Computed values

Compound & Symmetry & Theory & Result & experimental value \\
\hline
tetragonal Zn₃As₂ (zinc arsenide) & P4₂/nmc & r2SCAN meta-GGA & volume 20.3 Å³ per atom & volume 20.33 Å³/atom (diffraction) \\
MgFe2O4 & Imma & r2SCAN+rVV10 & formation energy -2.12 eV per atom & MgFe2O4 (alloy, Fd-3m): formation enthalpy -1441 kJ/mol, or -2.134 eV/atom (298.15 K, assessed experimental thermochemistry) \\
rhombohedral LiNO₃ (lithium nitrate) & R3̄c & SCAN & formation energy -1.05 eV per atom & formation enthalpy -115.35 kcal/mol, or -1.0004 eV/atom (298 K) \\
CsCl-type cesium iodide & - & DFT-LDA & formation energy -1.59 eV per atom & formation enthalpy -346.6 kJ/mol (298 K) \\